When the (001) surface plane of rock-salt PbSe (#225) (15.6 Å film) is calculated with PET-OMAD-S (machine-learned potential), the surface energy γ is 0.25 J/m2.
We ran PBE+D3(BJ) on a two-dimensional structure of CdCl2 (#115) (2 layers) (remark: doubtful: the cell may not be fully relaxed) and found that its cleaving energy is 0.19 J/m2.
We ran GGA-PBE on the (11-20) surface of NbSiC2 (P63mc) (6.4 Å film) and found that its surface energy γ is 1.67 J/m2.
When a substitutional Ge impurity at the Ga site (Ge_Ga) (next to 4 Li, 1 Pd and 3 Pt) in Li4PtPdGa2 (#160) (1 in 8) is calculated with GGA-PBE, the lattice constant a is 4.297 Å, the unit cell dimension c is 21.06 Å, the average distance from the dopant site to its 8 nearest neighbors is 2.603 Å and the relative variation of the volume per atom is -0.169 %.
When a two-dimensional structure of ordered Sb2S1.5Se1.5 (#26) (2 layers) is calculated with MACE-MPA-0+D3(BJ) (machine-learned potential), the cleaving energy is 0.55 J/m2.
When Mg3ZnO4 (R-3m) is calculated with GGA-PBEsol, the volume per atom is 9.4 Å³/atom.
When a two-dimensional structure of Sn3SSe5 (#8) (2 layers) is calculated with HSE06@PBE, the calculated minimum direct band gap is 1.366 eV. When bulk Sn3SSe5 (alloy, P-3m1) is measured, the optical gap is 1.41 eV (300 K, piezoreflectance).
When Cd9Zn2HgS12 (#8) is calculated with GGA-PBEsol, the average electron effective mass is 0.12 m₀.
When Al4As3PO16 (#82) is calculated with MACE-MPA-0+D3(BJ) (machine-learned potential), the K0 is 20 GPa.
We ran GGA-PBE on the (100) surface plane of BiAs (#12) (3.6 Å film) (remark: doubtful) and found that its E_vac − EF is 4.60 eV.
We ran PW91 on ScInAl2O6 (#146) and found that its ΔH_mix relative to ScAlO3 (R3c) and InAlO3 (R3c) is 4.495 meV/atom.
We ran MACE-MPA-0+D3(BJ) (machine-learned potential) on NbWReS6 (#8) and found that its volume per atom is 18.2 Å³/atom.
We ran GGA-PBE on Ba2ScTaS6 (#148) and found that its volume per atom is 24.1 Å³/atom.
When a (10-10) slab of ZrN (about 8 Å thick, with C for the outermost N) is calculated with GGA-PBE, the calculated bandgap energy is 0.00 eV.
When the (001) surface of LiI (Fm-3m) (14.8 Å film) is calculated with GGA-PBEsol, the ionization potential (IP) is 5.99 eV. In experiments on LiI (Fm-3m), the ionisation energy is 7.3 eV (photoemission threshold).
When the (001) surface of alpha-MoSi2 (I4/mmm) (15.6 Å film) is calculated with GGA-PBEsol, the D(E) averaged from about 0.2 eV below to about 0.2 eV above EF is 0.258 states/eV per atom.
We ran PBE+D3 on a substitutional Hg impurity at the Ga site (Hg_Ga) in zinc-blende GaAs (#216) (1 in 16) (remark: doubtful: it includes the strain energy of another functional's geometry) and found that its substitution energy E_sub is 1.37 eV.
We ran MACE-MPA-0 (machine-learned potential) on ScVTa2O8 (#44) and found that its volume per atom is 11.9 Å³/atom.
We ran GGA-PBEsol on a (100) film of InGaO3 (about 13 Å thick (on the ordered crystal's own axes), with Al for the outermost In) and found that its ionization potential (IP) is 6.61 eV.
We ran GGA-PBE on the (110) surface plane of thortveitite-type Cd2As2O7 (10.9 Å film) and found that its conduction band minimum below the vacuum level is 5.20 eV.
When a neutral vanadium-on-Nb antisite defect (site 4 of 4) in Ta3Nb4VN8 (#8) (32-atom cell) is calculated with GGA-PBEsol, the D(E) averaged from about 0.4 eV below to about 0.4 eV above EF is 0.132 states/eV per atom.
We ran optB88-vdW on a neutral Se vacancy (V_Se) (next to 3 W) in HfWS2Se2 (#156) (24-atom cell, from the pure elements) (remark: doubtful: it includes the strain energy of another functional's geometry) and found that its E_f is 3.71 eV.
We ran DFT-LDA on a neutral Ag vacancy (V_Ag) (next to 12 Ag) in Ag3In (#164) (36-atom cell, Ag-rich) (remark: doubtful: it includes the strain energy of another functional's geometry) and found that its E_f is 1.31 eV.
We ran GGA-PBEsol on the (11-20) surface plane of MgCdSTe (#160) (4.3 Å film) and found that its avg. NN distance rNN is 2.484 Å, its separation of the film's two opposite outermost atomic planes is 3.028 Å and its shortest nearest-neighbor distance is 2.386 Å.
We ran GGA-PBE on the (010) surface of W3Ag (Cmmm) (4.4 Å film) and found that its D(E) averaged from about 0.2 eV below to about 0.2 eV above EF is 1.040 states/eV per atom.
We ran MACE-MPA-0 (machine-learned potential) on AuSbTe2 (#160) and found that its formation enthalpy is -0.11 eV atom⁻¹.
When a two-dimensional structure of Ge2BiSb3Te8 (#6) (1 layer) is calculated with GGA-PBE, the calculated bandgap energy is 0.38 eV.
When the (10-10) surface plane of K2TiF6 (#164) (14.8 Å film) is calculated with r2SCAN+D3(BJ)-ATM, the conduction band minimum below the vacuum level is 2.41 eV.
We ran GGA-PBE on the (11-20) surface of ScInAlN3 (P3m1) (6.3 Å film) and found that its conduction band minimum below the vacuum level is 4.32 eV.
We ran r2SCAN+D3(BJ)-ATM on the (100) surface plane of ordered In0.5Ga0.5Sb (#31) (8.9 Å film) and found that its conduction band minimum below the vacuum level is 3.88 eV.
When the (11-20) surface plane of HgZnSeTe (#160) (4.4 Å film) is calculated with CHGNet 0.3.0 (machine-learned potential), the surface energy γ is 0.07 J/m2.
When Pd5InAs (#123) is calculated with GGA-PBE, the D(E) averaged from about 0.4 eV below to about 0.4 eV above EF is 0.213 states/eV per atom.